LiCoN (space group Pnma), double counting: fixed, bands: pbesol, kelvin: 600; PBEsol+DMFT at 600 K with a fixed double counting, paramagnetic; paramagnetic DMFT band gap: 0.0 eV; mass enhancement m*/m from DFT+DMFT: 1.45; Sommerfeld coefficient γ per formula unit from DMFT: 6.4 mJ/(mol K²); DMFT long-time local moment along one axis in the paramagnetic state, maximum over sites: 0.29 Bohr magnetons; maximum instantaneous local moment along a single axis (DMFT): 1.60 Bohr magnetons
Mn3 Pt1 (space group P6₃/mmc, #194); r2SCAN+DMFT at 600 K with a fixed double counting, paramagnetic; paramagnetic DMFT band gap: 0.0 eV; maximum instantaneous local moment along a single axis (DMFT): 3.67 Bohr magnetons; DMFT persistent local moment: 3.49 Bohr magnetons; vs experiment: Mn3 Pt1 (cubic L1_2, Pm-3m): band gap = 0 eV (metallic, no gap)
C1 N2 Ti6 (space group P4₂/mnm, #136); PBEsol+DMFT at 600 K with a fixed double counting, paramagnetic; paramagnetic DMFT band gap: 0.0 eV; mass enhancement m*/m from DFT+DMFT: 1.17; Sommerfeld coefficient γ per formula unit from DMFT: 11.9 mJ/(mol K²); maximum instantaneous local moment along a single axis (DMFT): 1.57 Bohr magnetons; DMFT long-time local moment along one axis in the paramagnetic state, maximum over sites: 0.09 Bohr magnetons
NbVSb4 (space group Cm), double counting: fixed, bands: pbesol, kelvin: 600; PBEsol+DMFT at 600 K with a fixed double counting, paramagnetic; paramagnetic DMFT band gap: 0.0 eV; mass enhancement m*/m from DFT+DMFT: 1.21; Sommerfeld coefficient γ per formula unit from DMFT: 2.7 mJ/(mol K²); DMFT long-time local moment along one axis in the paramagnetic state, maximum over sites: 0.17 Bohr magnetons; maximum instantaneous local moment along a single axis (DMFT): 1.96 Bohr magnetons